{"formula": "MnTe₂", "sg": "R3̄m", "expt.": "MnTe2 (Pa-3): formation enthalpy = -124.7 kJ/mol (powder, 298 K, EMF with liquid electrolyte)", "xc": "r²SCAN+rVV10", "E_form [eV per atom]": -0.4}
{"formula": "NbCo₄Cu", "sg": "F4̄3m", "xc": "DFT (r2SCAN)", "E_form [eV per atom]": 0.0}